Computed values

BiMg6RhSn10O30 in Cm by HSE06 -> atomic volume 12.9 Å3/atom
monoclinic Rb<sub>4</sub>NaVWO<sub>4</sub>F<sub>8</sub> in Cm, No. 8 by derived from HSE06, and from the study of self-trapping (r2SCAN+rVV10, with the carrier's self-interaction removed), with any spin-orbit correction -> calculated band gap (including any spin-orbit correction) minus the self-trapped hole level depth 2.10 eV
BaRh2Zn2 in I4/mmm by r2SCAN -> atomic volume 19.9 Å3/atom
triclinic Pd<sub>2</sub>Sc<sub>23</sub>Ga<sub>7</sub>O<sub>48</sub> in P1, No. 1 by HSE06 -> calculated band gap E<sub>g</sub> 2.00 eV
tetragonal titanium(III) oxyfluoride (TiOF) in P4/mmm, No. 123 by r2SCAN+rVV10 -> formation energy -3.43 eV per atom
rhombohedral ScTi<sub>2</sub>B<sub>6</sub>(01-12) in R-3m, No. 166 by r2SCAN -> surface energy 3.26 J m-2
tetragonal TiSnO<sub>3</sub> by r2SCAN -> net spin moment 0.00 μ_B/atom
lithium fluoride (LiF), pH: 7 by a Pourbaix diagram (r2SCAN, with tabulated energies of ions and oxides) -> thermodynamic driving force for aqueous decomposition at pH 7 and a potential of 1.23 V 0.29 eV per atom, fraction of non-O, non-H atoms dissolved or released as gas at pH 7 and 1.23 V 100 %, volume of oxygen-bearing solid decomposition products relative to the original volume at 1.23 V and pH 7 0.0
Mg3ZnN2F2 in Imm2 by r2SCAN+rVV10 -> formation energy -1.83 eV per atom
cubic Fe<sub>12</sub>Rh<sub>16</sub>Ga<sub>3</sub> in Fm-3m, No. 225 by r2SCAN -> net spin moment 1.73 μ_B/atom
PdAuSe4 in C2/m, no spin by r2SCAN+rVV10 -> atomic volume 20.5 Å3/atom
orthorhombic MgBeTe<sub>2</sub> in Pca2<sub>1</sub>, No. 29 by HSE06 -> calculated direct gap E<sub>g</sub>^dir 3.10 eV, calculated E<sub>gap</sub> with SO coupling 2.82 eV
tetragonal GeSiS<sub>4</sub>(100) in I-4, No. 82 by r2SCAN -> surface energy 0.47 J m-2
rhombohedral ZrMo<sub>2</sub>C<sub>2</sub> in R-3m, No. 166 by r2SCAN -> shear modulus 127 GPa, Young's modulus E 328 GPa
tetragonal FeCu<sub>2</sub>Al<sub>2</sub>(001) in I4/mmm, No. 139 by r2SCAN -> surface energy 1.77 J m-2
trigonal NaCaAlTeO<sub>6</sub> in P312, No. 149 by a hybrid's calculation of manganese's light (HSE06 ΔSCF on r2SCAN+U's structure, scaled to measurement) -> emission energy E<sub>em</sub> of Mn²⁺ 2.44 eV
BaReO3 in P63/mmc, (10-10) surface by r2SCAN -> surface energy 1.27 J m-2
rhombohedral (NH<sub>4</sub>)<sub>6</sub>Rb<sub>3</sub>Mg<sub>7</sub>Ru<sub>2</sub>F<sub>27</sub> in R-3, No. 148 by HSE06 -> calculated band gap E<sub>g</sub> 4.16 eV
La4Ti26N39 in P1 by r2SCAN -> maximum local magnetic moment 0.24 μB, saturation magnetisation μ_0M_s 0.00 T, energy gain of the FM state over the most stable alternative spin configuration -1 meV per magnetic atom
monoclinic Cs<sub>6</sub>Sb<sub>2</sub>Se<sub>7</sub> in P2<sub>1</sub>/m, No. 11 by HSE06+D3 -> atomic volume 39.1 Å3/atom
trigonal Mg<sub>2</sub>SnP<sub>2</sub> in P-3m1, No. 164 by r2SCAN+rVV10 -> net spin moment 0.00 μ_B/atom
orthorhombic Cs<sub>3</sub>K<sub>3</sub>Ba<sub>4</sub>Ta<sub>2</sub>O<sub>12</sub>(103) in F222, No. 22 by r2SCAN+rVV10 -> electron affinity χ from a semilocal functional -0.06 eV, ionization energy (IE) calculated with a semilocal XC functional 2.55 eV
monoclinic Cd<sub>3</sub>I<sub>5</sub> in C2/m, No. 12 by r2SCAN -> high-frequency dielectric constant ε<sub>∞</sub> (r2SCAN) 4.79
hexagonal RbNaDy<sub>2</sub>O<sub>4</sub> in P6<sub>3</sub>/mmc, No. 194 by HSE06 (remark: 4f levels left out) -> calculated band gap E<sub>g</sub> 5.49 eV
chalcopyrite magnesium silicon arsenide in I-42d, No. 122 by r2SCANh -> calculated band gap E<sub>g</sub> 1.95 eV; vs experimental value: band gap 1.83 eV
tetragonal zirconium silicon selenide (ZrSiSe) in P4/nmm, No. 129, (100) surface by r2SCAN -> E<sub>ad</sub> (intact H<sub>2</sub>, r2SCAN) -0.21 eV
pyrochlore yttrium dititanate(110) by r2SCAN -> E<sub>vac</sub> − E<sub>VBM</sub> 6.07 eV
rhombohedral Sr<sub>2</sub>Al<sub>2</sub>Ge<sub>2</sub>Te in R-3m, No. 166 by r2SCAN -> net spin moment 0.00 μ_B/atom
Ca24Mg7PdO32 in C2/m by PBE0 -> atomic volume 12.8 Å3/atom
tetragonal SrRh<sub>2</sub>Bi<sub>2</sub>(101) in P4/nmm, No. 129 by r2SCAN+rVV10 -> work function φ 3.23 eV
Mg4NbV4P15O48 in P1 by r2SCAN+U -> atomic volume 12.3 Å3/atom
triclinic BaAl<sub>2</sub>ThO<sub>6</sub> in P-1, No. 2 by r2SCAN -> net spin moment 0.00 μ_B/atom